First-principles data

Formula & Space group & Theory & Remark & Result & experiment \\
\hline
Nb12O29 & C2/m & optB88-vdW//rev-vdW-DF2 & not checked against measurements; has imaginary modes; open d shells are described poorly without a U & ΔE_f -2.89 eV atom⁻¹ & - \\
Nb2F5 & No. 229 & rev-vdW-DF2 & not checked against measurements; has imaginary modes; open d shells are described poorly without a U & ΔE_f -2.85 eV atom⁻¹ & - \\
γ-titanium monoaluminide & No. 123 & optB88-vdW//rev-vdW-DF2 in VASP & - & ΔE_f -0.42 eV atom⁻¹ & formation enthalpy -72.7 kJ/mol \\
beta-platinum(IV) oxide & - & rev-vdW-DF2 & not checked against measurements & ΔE_f -0.61 eV atom⁻¹ & PtO2 (phase not stated): formation enthalpy -134 kJ/mol, or -0.464 eV/atom (298 K) \\
rock-salt VN & Fm-3m & optB88-vdW//rev-vdW-DF2 & not checked against measurements; has imaginary modes & ΔE_f -1.16 eV atom⁻¹ & formation enthalpy -52 kcal/mol (298 K) \\
CoZn13 & No. 12 & optB88-vdW//rev-vdW-DF2 & not checked against measurements & ΔE_f -0.05 eV atom⁻¹ & - \\
purple gold & No. 225 & PBEsol on rescaled r2SCAN geometries & - & ΔE_f -0.46 eV atom⁻¹ & formation enthalpy -30.2 kcal/mol (298 K) \\
WN & Pm-3m & RPBE on rescaled r2SCAN geometries & - & ΔE_f -0.23 eV atom⁻¹ & WN (δ, WC-type, P-6m2): formation enthalpy -24.5 kJ/mol (298 K) \\
vanadium(V) fluoride & No. 62 & optB88-vdW//rev-vdW-DF2 & not checked against measurements; has imaginary modes & ΔE_f -2.85 eV atom⁻¹ & formation enthalpy -1481 kJ/mol, or -2.558 eV/atom (orthorhombic) \\
tetragonal molybdenum monoboride & - & r2SCAN+rVV10//rev-vdW-DF2 & not checked against measurements & ΔE_f -0.54 eV atom⁻¹ & formation enthalpy -103.9 kJ/mol (powder, 298 K) \\
gamma-Nb4N3 & - & rev-vdW-DF2 & not checked against measurements & ΔE_f -1.14 eV atom⁻¹ & - \\
iridium dioxide & No. 136 & r²SCAN & - & ΔE_f -0.89 eV atom⁻¹ & formation enthalpy -241.5 kJ/mol (298 K) \\
tantalum mononitride & No. 189 & optB86b-vdW on r2SCAN geometries & - & ΔE_f -1.34 eV atom⁻¹ & TaN (phase not stated): formation enthalpy -252.3 kJ/mol (298 K) \\
Mo4P3 & No. 62 & r2SCAN+rVV10//rev-vdW-DF2 & not checked against measurements & ΔE_f (from solid Mo and black phosphorus) -0.60 eV atom⁻¹ & - \\
gamma-brass Co2Zn11 & - & rev-vdW-DF2 & not checked against measurements & ΔE_f -0.09 eV atom⁻¹ & - \\
Ta4N5 & No. 87 & optB88-vdW//rev-vdW-DF2 & not checked against measurements & ΔE_f -1.27 eV atom⁻¹ & - \\
TiAlN2 & I41/amd & r2SCAN+rVV10 on rescaled r2SCAN geometries & - & ΔE_f -1.63 eV atom⁻¹ & - \\
brookite titania & No. 61 & optB88-vdW//rev-vdW-DF2 & not checked against measurements & ΔE_f -3.31 eV atom⁻¹ & formation enthalpy -941.8 kJ/mol (brookite, 298 K) \\
Ir3Si5 & P21/c & RPBE//rev-vdW-DF2 & - & ΔE_f -0.60 eV atom⁻¹ & - \\
Ni3B & Pnma & rev-vdW-DF2 & not checked against measurements & ΔE_f -0.26 eV atom⁻¹ & formation enthalpy -88.9 kJ/mol, or -0.23 eV/atom (orthorhombic, 298 K) \\
Sc4C3 & No. 220 & r2SCAN+rVV10//rev-vdW-DF2 & not checked against measurements; counts from a magnetic state of an element, which rev-vdW-DF2 finds nonmagnetic & ΔE_f -0.68 eV atom⁻¹ & - \\
Ti3P-type Nb3Si & No. 86 & optB88-vdW//rev-vdW-DF2 & - & ΔE_f -0.38 eV atom⁻¹ & - \\
orthorhombic silicon monophosphide & - & rev-vdW-DF2 & not checked against measurements & ΔE_f (from solid Si and black phosphorus) -0.15 eV atom⁻¹ & - \\
heptascandium decachloride & No. 12 & rev-vdW-DF2 & not checked against measurements; has imaginary modes; open d shells are described poorly without a U & ΔE_f -1.88 eV atom⁻¹ & - \\
beta′-molybdic oxide & - & r2SCAN+rVV10//rev-vdW-DF2 & not checked against measurements & ΔE_f -2.09 eV atom⁻¹ & MoO3 (Pnma): formation enthalpy -180 kcal/mol, or -1.95 eV/atom \\
RuTi & No. 221 & r2SCAN+rVV10 on rescaled r2SCAN geometries & - & ΔE_f -0.85 eV atom⁻¹ & formation enthalpy -154 kJ/mol (calorimetry) \\
A15 triniobium aluminide & No. 223 & optB88-vdW//rev-vdW-DF2 & - & ΔE_f -0.17 eV atom⁻¹ & formation enthalpy -77 kJ/mol (powder, 298 K, Knudsen effusion vapour pressure) \\
hafnium monocarbide & No. 225 & RPBE on rescaled r2SCAN geometries & - & ΔE_f -0.98 eV atom⁻¹ & formation enthalpy -230.1 kJ/mol (298 K) \\
boric oxide-I & - & r2SCAN+rVV10//rev-vdW-DF2 & not checked against measurements; has imaginary modes & ΔE_f (from α-boron and O₂ gas) -2.57 eV atom⁻¹ & - \\
Nb3B2 & No. 127 & rev-vdW-DF2 & not checked against measurements & ΔE_f -0.66 eV atom⁻¹ & - \\
rock-salt TaC & Fm-3m & r2SCAN+rVV10//rev-vdW-DF2 & not checked against measurements & ΔE_f -0.72 eV atom⁻¹ & formation enthalpy -146.4 kJ/mol (single crystal, 298 K) \\
MoP2 & Cmc21 & RPBE//rev-vdW-DF2 & not checked against measurements & ΔE_f (from solid Mo and black phosphorus) -0.52 eV atom⁻¹ & - \\